Q: What does r2SCAN+U+rVV10 give for FeWCl5 (iron tungsten chloride) (space group C2/c, no. 15)?
A: The E_f is -1.13 eV atom⁻¹.

Q: What does DFT-r2SCAN give for intermetallic ZrCoCu2 (space group I4/mmm, no. 139)?
A: The E_f is -0.08 eV atom⁻¹.

Q: What does DFT-r2SCAN give for La3Ni8Zn (space group R3m)?
A: The E_f is -0.26 eV atom⁻¹.

Task: estimate the DFT-r2SCAN result for Ti8CN2 (space group C2/m).
Answer: E_f -0.92 eV atom⁻¹

Q: What does DFT-r2SCAN give for RbCrVS3 (space group P21/m)?
A: The E_f is -1.21 eV atom⁻¹.

Measurements on Pt3Ga (Pm-3m) find a formation enthalpy of -165 kJ/mol (powder, direct synthesis calorimetry at 1373 K).
Task: estimate the DFT-r2SCAN result for intermetallic Pt3Ga (space group P4/mbm, no. 127).
Answer: E_f -0.48 eV atom⁻¹

Task: estimate the DFT-r2SCAN result for SrIrAl4Si2 (strontium iridium aluminum silicide) (space group P4/mmm, no. 123).
Answer: E_f -0.61 eV atom⁻¹

Q: What does DFT-r2SCAN give for Mn5Al2B2 (manganese aluminum boride) (space group Cmce, no. 64)?
A: The E_f is -0.25 eV atom⁻¹.

Task: estimate the DFT-r2SCAN result for intermetallic BaPdAl (space group Pbcm, no. 57).
Answer: E_f -0.61 eV atom⁻¹

Q: What does r2SCAN+U give for Na2ScMoO4 (space group P2/m)?
A: The E_f is -2.59 eV atom⁻¹.

Task: estimate the DFT-r2SCAN result for ScNbSb (scandium niobium antimonide) (space group Pnma, no. 62).
Answer: E_f -0.68 eV atom⁻¹

Task: estimate the DFT-r2SCAN result for BaSr3Pd2O4F4 (space group P4mm, no. 99).
Answer: E_f -2.82 eV atom⁻¹

Q: What does DFT-r2SCAN give for Fr2KPdF6 (francium potassium palladium fluoride) (space group I4/mmm, no. 139)?
A: The E_f is -2.47 eV atom⁻¹.

Q: What does r2SCAN+rVV10 give for RbUSe2 (rubidium uranium selenide) (space group P6_3/mmc, no. 194)?
A: The E_f is -1.61 eV atom⁻¹.

Q: What does r2SCAN+rVV10 give for Nd3AlS6 (space group Cmc21)?
A: The E_f is -2.14 eV atom⁻¹.

Q: What does DFT-r2SCAN give for Ca2Ir3O9 (space group Im-3)?
A: The E_f is -1.55 eV atom⁻¹.

Q: What does r2SCAN+rVV10 give for CsCoZrSe3 (cesium cobalt zirconium selenide) (space group P2_1/m, no. 11)?
A: The E_f is -1.28 eV atom⁻¹.

Task: estimate the r2SCAN+rVV10 result for C6H12Cl4N2O2Sn (space group P-1, no. 2).
Answer: E_f -0.53 eV atom⁻¹

Q: What does DFT-r2SCAN give for CaLa4Ag5 (space group P4/mmm)?
A: The E_f is -0.26 eV atom⁻¹.

Q: What does r2SCAN+rVV10 give for TlMnNpTe3 (thallium manganese neptunium telluride) (space group P2_1/m, no. 11)?
A: The E_f is -0.85 eV atom⁻¹.

Q: What does r2SCAN+rVV10 give for Sr2Sn2AsP (space group P4mm, no. 99)?
A: The E_f is -0.90 eV atom⁻¹.

Q: What does r2SCAN+rVV10 give for Li2H4TeO6 (space group C2/c, no. 15)?
A: The E_f is -1.44 eV atom⁻¹.

Q: What does DFT-r2SCAN give for CaMg2MnS4 (calcium magnesium manganese sulfide) (space group I4/mmm, no. 139)?
A: The E_f is -1.67 eV atom⁻¹.

Task: estimate the DFT-r2SCAN result for intermetallic Y4MgIn2 (space group R-3m, no. 166).
Answer: E_f -0.36 eV atom⁻¹

Task: estimate the r2SCAN+rVV10 result for Rb2PdBr3Cl (space group Amm2, no. 38).
Answer: E_f -1.42 eV atom⁻¹

Task: estimate the r2SCAN+rVV10 result for CH5FO4PSc (space group P2_12_12_1, no. 19).
Answer: E_f -1.83 eV atom⁻¹

Q: What does DFT-r2SCAN give for ZnIn2S4 (zinc indium sulfide) (space group I-42m, no. 121)?
A: The E_f is -0.82 eV atom⁻¹.

Task: estimate the r2SCAN+U result for HgCr2O4 (mercury chromium oxide) (space group Fd-3m, no. 227).
Answer: E_f -1.82 eV atom⁻¹

Q: What does DFT-r2SCAN give for Zr4MnBi (space group Pnma)?
A: The E_f is -0.23 eV atom⁻¹.

Task: estimate the DFT-r2SCAN result for Na3Mn3VSe8 (space group R-3m).
Answer: E_f -0.97 eV atom⁻¹

Task: estimate the DFT-r2SCAN result for NaNpTe2O8 (space group P-1, no. 2).
Answer: E_f -1.81 eV atom⁻¹

Task: estimate the DFT-r2SCAN result for intermetallic Ni4PdPt3 (space group P4mm, no. 99).
Answer: E_f -0.08 eV atom⁻¹